DFT results

Compound, Space group, Theory, Remark, Result, measured
CePuO₅, "C2/c, No. 15", r2SCAN shifted to the HSE06 gap, -, refractive index at long wavelengths 2.31; electronic permittivity 5.35; refractive index at 589 nm 2.56; birefringence at long wavelengths 0.166; birefringence at 589 nm 0.349; onset of direct absorption at 1 per μm 2.42 eV, -
SrAuScTe₃, "Cmcm, No. 63", r2SCAN+rVV10, -, nearest neighbours (Au–Te) 2.71 Å; nearest neighbours (Sc–Te) 2.97 Å; nearest neighbours (Sr–Te) 3.38 Å, -
CdInPuCl6, P-31c, r2SCAN+U, -, magnetic moment 0.56 μB per atom, -
LiCaGdS₃, "C2/m, No. 12", r²SCAN, -, electron density of states mass 0.51 m_e; effective density of conduction states at 300 K 9.1e+18 per cm³; distance to the next conduction band of its spin 0.86 eV; hole mass 1.2 m_e; hole density of states mass 3.1 m_e; effective density of valence states at 300 K 1.3e+20 per cm³, -
ZrIr, Pm-3m, r²SCAN, -, colour CIELAB (L*) 65; colour CIELAB (a*) 19; colour CIELAB (b*) -5; colour CIELAB (C*) 20, -
Sr5InAl8, R-3m, r²SCAN, "metallic, and in good metals electrons carry most of the heat", bulk over shear modulus 1.41; longitudinal sound speed 4.98 km/s; transverse sound speed 3.01 km/s; mean sound speed 3.33 km/s; Debye temperature 336 K; minimum lattice thermal conductivity 0.70 W/(m K), -
SrTi₃Bi₄, "Fmmm, No. 69", r2SCAN+rVV10, -, wavelength (dip in reflectance) 430 nm; reflectance (dip in reflectance) 43 %, -
La4Au3In, Pmm2, r²SCAN, -, mean Bader charge (La) 1.43 e; mean Bader charge (Au) -1.54 e; mean Bader charge (In) -1.10 e, -
SrMg3Ag9, C2/m, r²SCAN, -, mean Bader charge (Sr) 1.40 e; mean Bader charge (Mg) 1.50 e; mean Bader charge (Ag) -0.65 e, -
La₃Zn₈In₃, "Immm, No. 71", r²SCAN, -, width of hyperbolic range 0.00 eV; mean interband ε2 from 800 to 2500 nm 49, -
C₁₂H₉BrO, "Cc, No. 9", r2SCAN+rVV10, -, field gradient Vzz (O) 17.6 ×10²¹ V/m²; field gradient's asymmetry (O) 0.63; quadrupole coupling size (O) 10.9 MHz; highest NQR line (O) 3.06 MHz; field gradient Vzz (Br) 73.9 ×10²¹ V/m²; field gradient's asymmetry (Br) 0.09, -
Ca₃Pd₄As₄, "Pmmm, No. 47", r²SCAN, -, permittivity at 633 nm (ε1) 0.68; permittivity at 633 nm (ε2) 11, -
La₄SbTe₃, "I4/mmm, No. 139", r2SCAN+rVV10, -, permittivity at 633 nm (ε1) 4.3; permittivity at 633 nm (ε2) 4.5, -
Ni₂VSe₄, "P4̄2m, No. 111", r2SCAN+rVV10, -, plasma frequency 0.66 eV; rms Fermi velocity 2.19 ×10⁵ m/s; resistivity times mean free path 272 ×10⁻¹⁶ Ω m²; lowest plasma frequency 0.05 eV; highest plasma frequency 0.80 eV; resistivity times mean free path along best axis 182 ×10⁻¹⁶ Ω m², -
Ba₂SrHf₂O₇, "I4/mmm, No. 139", r2SCAN shifted to the HSE06 gap, -, refractive index at 589 nm (across c) 1.99; refractive index at 589 nm (along c) 2.01, -
Cs2GaH5, I4mm, r²SCAN, -, energy above hull 51 meV/atom; cohesive energy 2.21 eV/atom; density 3.35 g/cm³, -
SnTe2, Ibam, r2SCAN+rVV10, -, electron density of states mass 0.31 m_e; effective density of conduction states at 300 K 4.2e+18 per cm³; distance to the next conduction band 2.02 eV; hole mass 0.75 m_e; hole density of states mass 1.2 m_e; effective density of valence states at 300 K 3.1e+19 per cm³, -
Rb₂WCl₆, "C2/m, No. 12", r2SCAN+U+rVV10, -, hole mass (along b) 2.5 m_e; hole mass (along c) 4.6 m_e; hole mass (normal to the bc plane) 46 m_e, -
SrAu₂InGa, "P4/nmm, No. 129", r²SCAN, -, resistivity times mean free path along worst axis 37.5 ×10⁻¹⁶ Ω m², -
LaAg₆Al₂, "P4/mmm, No. 123", r²SCAN, -, field gradient Vzz (La) 4.80 ×10²¹ V/m²; field gradient's asymmetry (La) 0.00; quadrupole coupling size (La) 23.9 MHz; highest NQR line (La) 5.12 MHz; field gradient Vzz (Al) 0.31 ×10²¹ V/m²; field gradient's asymmetry (Al) 0.00, -
Nb3Te4, C2/m, r²SCAN, -, shear modulus 43.1 GPa; Young's modulus 107 GPa; Poisson ratio 0.24; density 7.52 g/cm³; hydrostatic bulk modulus 67.8 GPa; universal anisotropy index 0.39, Nb3Te4 (P63/m): bulk modulus = 70 GPa (synchrotron powder X-ray diffraction in a diamond anvil cell)
InIr₄Se₈, "F4̄3m, No. 216", r²SCAN, -, bulk modulus 73 GPa, -
YVSbO₆, "Cc, No. 9", r2SCAN+U shifted to the HSE06 gap, -, onset of direct absorption at 1 per μm 3.00 eV; computed onset above band gap 0.16 eV; onset of direct absorption at 10 per μm 3.06 eV; direct absorption at 589 nm 0.00 per μm; efficiency of an ideal solar cell 0.5 μm thick by direct absorption 3.2 %, -
Rb₂Ac₂HfS₆, "C2/m, No. 12", r2SCAN+rVV10, -, mean Bader charge (Rb) 0.82 e; mean Bader charge (Ac) 2.06 e; mean Bader charge (Hf) 2.29 e; mean Bader charge (S) -1.34 e, -